First-principles data

Calculations on cubic potassium hexafluorophosphate (KPF₆) in Fm3̄m with vdW-DF3-opt1 yield a volume of 19 A^3/atom. In experiments on KPF6 (Pa-3), the volume is 14.32 Å³/atom (diffraction). With r²SCAN0, we obtain for orthorhombic Ca₈N₂Sb₂TeSe in Amm2 a volume of 25 A^3/atom. With r2SCAN, we obtain for rhombohedral AuPt in R3̄m a volume of 16 A^3/atom. With PBEsol, we obtain for TaCo2Al in Fm-3m (-2.25% biaxial strain in the (001) plane) a volume of 13 A^3/atom. Calculations on tetragonal AlWNbTi in P4mm (pressure: 2.5 GPa) with LDA yield a volume of 16 A^3/atom. With SG4, we obtain for rhombohedral Ge₂Sn₃ in R3m a volume of 30 A^3/atom. With SCAN+rVV10, we obtain for monoclinic Pt₂HfSe₅Te in Cm a volume of 24 A^3/atom. Calculations on trigonal Ni₂CaMgP₂ in P3̄m1 with r²SCAN+rVV10 yield a volume of 15 A^3/atom. Calculations on rhombohedral Ga₇P₃As₃Sb in R3m with r²SCANh yield a volume of 22 A^3/atom. With HSE06, we obtain for cubic CuAuBa₂ in Fm3̄m a volume of 32 A^3/atom. Calculations on rhombohedral indium monosulfide (InS) in R3m with HSE06+D3(BJ) yield a volume of 25 A^3/atom. Measurements on InS (Pnnm) find a volume of 23.29 Å³/atom (diffraction). With HSE06, we obtain for orthorhombic GaAlCaPo₄ in I222 a volume of 34 A^3/atom. Calculations on BaSrTi2O6 in Fm-3m with PBEsol yield a volume of 12 A^3/atom. Calculations on Rh2In3 in P-3m1 with SCAN+rVV10 yield a volume of 19 A^3/atom. Calculations on orthorhombic InAgPdPt in Pmmm with PBEsol yield a volume of 16 A^3/atom. Calculations on cubic Fe₄ZrMg in F4̄3m with r²SCAN+rVV10 yield a volume of 14 A^3/atom. With PET-OMat-S (machine-learned potential), we obtain for cubic AuTi₃N in Pm3̄m (+3% (001) biaxial strain) a volume of 15 A^3/atom. Calculations on Hf2N2AtBr in C2/c with vdW-DF2 yield a volume of 26 A^3/atom. Calculations on cubic Cu₃V in Pm3̄m with optB88-vdW yield a volume of 13 A^3/atom. With PBEsol, we obtain for rhombohedral sodium iodate (NaIO₃) in R3m a volume of 17 A^3/atom. Experiment gives NaIO3 (Pna21) a volume of 14.94 Å³/atom (diffraction). Calculations on ilmenite-type calcium stannate (uniaxial strain ε = -3% along [112̄0]) with MACE-MPA-0 (machine-learned potential) yield a volume of 14 A^3/atom. When unstrained CaSnO3 (R-3) is measured, the volume is 13.29 Å³/atom (diffraction). Calculations on trigonal Zn₂Pt in P3̄m1 with PBEsol yield a volume of 14 A^3/atom. Calculations on Pd2In3 in P-3m1 (+1.2% uniaxial strain along [0001]) with BLYP yield a volume of 23 A^3/atom. Calculations on tetragonal RbF₂ in I4/mmm with AM05 yield a volume of 20 A^3/atom.